Simulation summary

MgSc₂O₄ (R3m); HSE06 hybrid DFT; mean atomic volume 11.8 A^3/atom
Al₂₀AsN₁₉ (Pm); r2SCAN meta-GGA; mean atomic volume 10.9 A^3/atom
LiInTe2 (P-4m2); r²SCAN+rVV10; mean atomic volume 32.4 A^3/atom
Cd₁₅Zn₁₆AlPTe₃₁ (P1); HSEsol; mean atomic volume 30.4 A^3/atom
AlB2-type U₂Ti; r2SCAN meta-GGA; mean atomic volume 18.1 A^3/atom
V₄SiSb₂ (I4/mcm); DFT (PBEsol); mean atomic volume 15.7 A^3/atom
Ge₂TeSe (P2/m); r2SCAN meta-GGA; mean atomic volume 27.6 A^3/atom
BeSnN₂ (Pna2₁); r2SCAN meta-GGA; mean atomic volume 10.9 A^3/atom
CaMg3Pt2Ga2 (P3m1); r2SCAN meta-GGA; mean atomic volume 19.6 A^3/atom
Mo4PdHg (Pmma); r2SCAN meta-GGA; mean atomic volume 16.2 A^3/atom
YBe₂AlB₁₂ (C2/c); r2SCAN meta-GGA; mean atomic volume 8.3 A^3/atom
Ti₃Ru₂Ag₂ (I4/mmm); r2SCAN meta-GGA; mean atomic volume 15.7 A^3/atom
RuPtBi₆ (Pmn2₁); r2SCAN meta-GGA; mean atomic volume 28.3 A^3/atom
NaCl-type ScO; DFT (PBEsol); mean atomic volume 10.7 A^3/atom
CdHfO₃ (Pnma); r2SCAN meta-GGA; mean atomic volume 12.4 A^3/atom
1T-PdSe₂; r²SCAN+rVV10; mean atomic volume 19.9 A^3/atom [lab value: PdSe2 (Pbca): volume = 21.20 Å³/atom (diffraction)]
Ba₂MgTeO₆ (R3̄m); r2SCAN meta-GGA; mean atomic volume 14.0 A^3/atom
Lu₂Ti₃O₇S₂ (Cmc2₁); HSE06 hybrid DFT; mean atomic volume 14.4 A^3/atom
HAsO3 (C2/c); r²SCAN+D4; mean atomic volume 9.4 A^3/atom
Cs₂AgVSe₂S₂ (Fdd2); r2SCAN meta-GGA; mean atomic volume 32.9 A^3/atom
Ru2Pt (R-3m); r2SCAN meta-GGA; mean atomic volume 14.1 A^3/atom
Fe13O20 (I41/a); r²SCAN+U; mean atomic volume 11.0 A^3/atom
Rb₃₁Ga(BF₄)₂Br₂₄Cl₆ (Cmm2); r²SCAN+rVV10; mean atomic volume 34.9 A^3/atom
Li₇AlNb₂O₁₀ (P1̄); PBE0; mean atomic volume 8.8 A^3/atom